Calculated properties

Crystal & Symmetry & Method & Result & experimental value \\
\hline
TlTiSn2Cl8 & P-1 & r2SCAN+U+rVV10 shifted to the HSE06 gap & refractive index at 589 nm in a direction 54° from the a axis 2.09; refractive index at 589 nm in a direction 38° from the b axis 2.15; n at 589 nm along the indicatrix axis 32° from the crystallographic c axis 2.22 & - \\
gadolinium scandate (GdScO3) & R-3 & r2SCAN shifted to the HSE06 gap & refractive index for 589 nm light polarised normal to the c axis 2.05; n (E ∥ c, λ = 589 nm) 1.99 & GdScO3 (Pnma): refractive index 2.17 (film, ellipsometry at 400 nm) \\